| compound | symmetry | functional | result | experiment |
|---|---|---|---|---|
| Pt<sub>2</sub>SeTe<sub>3</sub> | C2/m | rev-vdW-DF2 | formation energy from the elements -0.32 eV atom⁻¹ | - |
| InVO4 | Cmmm | MACE-MPA-0 (machine-learned potential) | volume 11.7 A^3/atom | InVO4 (Cmcm): volume = 13.53 Å³/atom (diffraction) |